First-principles data

The (11-20) surface plane of C2CrTi (R-3m, rhombohedral) (7.3-Å-thick slab) was studied in PBE (remark: doubtful), where its workfunction equals 4.19 eV. Within LDA, the (11-20) surface plane of CuTi (P-6m2, hexagonal) (6.6-Å-thick slab) is found to have a workfunction of 3.44 eV. Within PBE, a (110) film of AgSc (≈12 Å thick, Sc → Cd substitution at the outermost Sc sites) is found to have a workfunction of 3.98 eV. Within RPBE, the (11-20) surface plane of FeNi (P-6m2, hexagonal) (7.4-Å-thick slab) is found to have a workfunction of 3.68 eV. A sheet of HfSnSe2Te2 (Pm) (1 layer) was studied in PBE+D3(BJ) (remark: doubtful), where its workfunction equals 5.03 eV. Within PBEsol, the (100) surface plane of Fe5Ni2 (C2/m, monoclinic) (8.2-Å-thick slab) is found to have a workfunction of 4.76 eV. A neutral vacancy on the tellurium sublattice (next to 3 Sc) in a sheet of BiSSc3Se2Te3 (supercell size: 20 atoms) was studied in revTPSS (remark: doubtful), where its workfunction equals 4.55 eV. Within LDA, the (001) surface plane of C54-Si2Ti (6.4-Å-thick slab) is found to have a workfunction of 4.04 eV. As measured, Si2Ti (Fddd) has a work function of 3.95 eV. Within PBEsol, the (11-20) surface of In2PAs (R-3m) (7.8 Å film) is found to have a workfunction of 4.80 eV. The (001) surface of Zr2Ag (I4/mmm) (17.9 Å film) was studied in PBEsol, where its workfunction equals 3.85 eV. The (0001) surface plane of α-O3Ti2 (9.3-Å-thick slab) was studied in PW91, where its workfunction equals 3.21 eV. As measured, O3Ti2 (R-3c) has a work function of 3.9 eV (single crystal, (10-12) face, UHV cleaved). The (010) surface of NbMnP (Pnma) (5.4 Å film) was studied in r2SCAN (remark: doubtful), where its workfunction equals 4.32 eV. Within PBEsol, the (11-20) surface plane of FeSe (P63/mmc, hexagonal) (5.6-Å-thick slab) is found to have a workfunction of 4.82 eV. Measurements on FeSe (P4/nmm) find a work function of 5.05 eV (on the (001) face, by laser photoemission, on a cleaved crystal). A (0001) film of Al (about 7 Å thick, with Ag for the outermost Al) was studied in BLYP, where its workfunction equals 4.35 eV. A (001) film of TaW2 (about 14 Å thick ({110} on the underlying cubic axes)) was studied in AM05, where its workfunction equals 4.47 eV. A (0001) film of Hg3Li (≈7 Å thick, Hg → Cu substitution at the outermost Hg sites) was studied in LDA, where its workfunction equals 3.95 eV. The (010) surface of MgCdZn2O4 (Amm2) (11.8 Å film) was studied in PBE+D3, where its workfunction equals 5.47 eV. Within r2SCAN, the (101) surface plane of gamma-AlTi (6.9-Å-thick slab) is found to have a workfunction of 4.37 eV. Within PBEsol, the (0001) surface plane of Cu3InO2 (R-3m, rhombohedral) (9.7-Å-thick slab) is found to have a workfunction of 4.57 eV. A sheet of HfS2Se2Sn was studied in PBEsol, where its workfunction equals 6.08 eV. Within PBE, the (11-20) surface of PbSn (R-3m) (5.1 Å film) is found to have a workfunction of 3.85 eV. The (10-10) surface of AuCuSb2 (P-3m1) (15.1 Å film) was studied in PBE, where its workfunction equals 4.35 eV. The (100) surface of IrCoGeSi (P21) (4.7 Å film) was studied in r2SCAN, where its workfunction equals 4.70 eV. Within PBE+D3(BJ), a sheet of MoSe2Te2Zr (Cm, monoclinic) (2-layer-thick film) is found to have a workfunction of 4.77 eV. Within PBEsol, the (010) surface plane of MoN3W2 (Cm, monoclinic) (8.6-Å-thick slab) is found to have a workfunction of 4.54 eV. Within r2SCAN, the (10-10) surface plane of CuNiSb2 (P-3m1, trigonal) (7.0-Å-thick slab) is found to have a workfunction of 4.82 eV. A (001) film of TiRuSi (about 7 Å thick (on the ordered crystal's own axes)) was studied in LDA, where its workfunction equals 3.94 eV. A sheet of SbSe4Ta was studied in rev-vdW-DF2, where its workfunction equals 5.64 eV. A (11-20) film of AlSc2 (≈7 Å thick, Sc → Zr substitution at the outermost Sc sites) was studied in PBE, where its workfunction equals 4.04 eV. Within LDA, a (100) film of NiSi (thickness: approx. 10 Å) is found to have a workfunction of 4.84 eV. Within LDA, a sheet of Hg2PBr (R3m) (3 layers) (remark: doubtful) is found to have a workfunction of 5.42 eV. Within PBEsol, a (001) film of AlAu (≈12 Å thick, Al → Ge substitution at the outermost Al sites) is found to have a workfunction of 4.51 eV.